First-principles data

At the PET-OMAD-S (machine-learned potential) level, Ti2RuAl3 (P3m1) (remark: without LO-TO splitting) shows a highest Γ-point phonon frequency of 377 cm-1.
According to rev-vdW-DF2, CaTaIr (P4/nmm) (remark: doubtful: it includes the strain energy of another functional's geometry) has a formation energy per atom of -0.40 eV atom⁻¹.
According to HSE06 hybrid DFT, Sr4NBiO (I4mm) has a calculated minimum direct energy gap of 0.935 eV.
According to SevenNet-0 (machine-learned potential), In2Pd3Zn (P4/mmm) (remark: without LO-TO splitting) has a highest Γ-point phonon frequency of 148 cm-1.
At the DFT-LDA level, molybdenum shows a V/N of 15.1 Å³/atom. As measured, it has a volume of 15.57 Å³/atom (diffraction).
At the DD-r2SCANH level, Rb2Cs2ThO4 (C2/m) shows a calculated VBM–CBM gap of 4.10 eV.
According to optB88-vdW, PdF4 (Fdd2) has a V/N of 12.7 Å³/atom. When PdF4 (Fdd2) is measured, the volume is 12.57 Å³/atom (diffraction).
At the Stillinger-Weber (force field) level, CdHgZn3Se5 (R3m) (remark: without LO-TO splitting) shows a highest Γ-point phonon frequency of 324 cm-1.
According to DFT-LDA, wurtzite gallium(III) antimonide (P63mc) has an energy relative to zinc blende of 13.05 meV per atom.
At the r2SCAN+rVV10 level, Cd2SnGeP4 (I-4) shows a calculated VBM–CBM gap of 1.06 eV.
At the PET-MAD-S 1.6 (machine-learned potential) level, cuprous aluminum chloride (I-4) shows a softest optical mode frequency at q = 0 (negative if unstable) of 64.30 cm-1.
According to r2SCAN meta-GGA, BaCd2CuO4 (Amm2) has an average distance from Cd to its 4 nearest neighbors of 2.179 angstrom.